Computed values

In experiments on SrF2 (Fm-3m), the formation enthalpy is -1218 kJ/mol (298 K). At the RPA@r2SCAN level, cubic SrF2 (initial structure: Pnma) shows an E_form of -4.20 eV atom⁻¹.
According to TM, Y2SH4 in R-3m, rhombohedral has an E_form of -1.17 eV atom⁻¹.
In experiments on Mg2Si (Fm-3m), the formation enthalpy is -0.23 eV/atom. At the RPA@r2SCAN level, antifluorite Mg2Si shows an E_form of -0.22 eV atom⁻¹.
At the GGA-PBEsol level, In2RbCsI6 in Cm, monoclinic shows an E_form of -1.09 eV atom⁻¹.
According to OFR2, TaHfAsP in P-6m2, hexagonal (remark: doubtful: it includes the strain energy of another functional's geometry) has an E_form of -0.91 eV atom⁻¹.
According to AM05, GaPt2CdBa in I-4m2, tetragonal has an E_form of -0.56 eV atom⁻¹.
According to vdW-DF-C09, AlIn3P2Sb2 in Pmm2, orthorhombic has an E_form of -0.12 eV atom⁻¹.
At the GGA-PBEsol level, Rh2ZrSc in P4/mmm, tetragonal shows an E_form of -0.88 eV atom⁻¹.
At the r2SCAN meta-GGA level, Sn3Mg in I4/mmm, tetragonal shows an E_form of 0.10 eV atom⁻¹.
According to PET-OMAD-S (machine-learned potential), Ba3SSe2 in Immm has an E_form of -2.05 eV atom⁻¹.
According to SG4, SnK2STe2 in P3m1, trigonal has an E_form of -0.53 eV atom⁻¹.
According to DFT-LDA, La2CuGa in Pmm2 (remark: doubtful: it includes the strain energy of another functional's geometry) has an E_form of -0.33 eV atom⁻¹.
When PtGe (Pnma) is measured, the formation enthalpy is -91 kJ/mol, or -0.47 eV per atom (by direct synthesis calorimetry). According to HSE06 hybrid DFT, PtGe in P213 has an E_form of -0.38 eV atom⁻¹.
Experiment gives AlN (P63mc) a formation enthalpy of -1.65 eV/atom (298 K, Kubaschewski thermochemical tables). According to RPA@r2SCAN, rock salt AlN has an E_form of -1.46 eV atom⁻¹.
At the MACE-MPA-0 (machine-learned potential) level, RuVMoC in P-3m1, trigonal shows an E_form of -0.22 eV atom⁻¹.
According to TPSS, InCuSiTe4 in I-4, tetragonal has an E_form of -0.13 eV atom⁻¹.
According to rVV10, AuHfCl6 in P-1, triclinic has an E_form of -1.35 eV atom⁻¹.
At the DFT-LDA level, As2OSeS in P1, triclinic (remark: doubtful: it relaxed to a cell whose proportions differ from the given one's by over 8%) shows an E_form of -0.50 eV atom⁻¹.
At the GGA-PBEsol level, Al2GaTi in I4/mmm, tetragonal shows an E_form of -0.44 eV atom⁻¹.
At the HSE06 hybrid DFT level, AlAuTa2 in P4/mmm, tetragonal shows an E_form of -0.21 eV atom⁻¹.
According to PET-OMat-S (machine-learned potential), AlGa3N3Sb in R3m, rhombohedral has an E_form of -0.09 eV atom⁻¹.
At the GGA-PBEsol level, Sn2Mo2SSe7 in P3m1 (remark: doubtful: it includes the strain energy of another functional's geometry) shows an E_form of -0.25 eV atom⁻¹.
According to MACE-MPA-0 (machine-learned potential), Pb4SrSe5 in Immm, orthorhombic has an E_form of -0.87 eV atom⁻¹.
According to r2SCAN meta-GGA, SrMgSn3 in I-4m2 has an E_form of -0.34 eV atom⁻¹.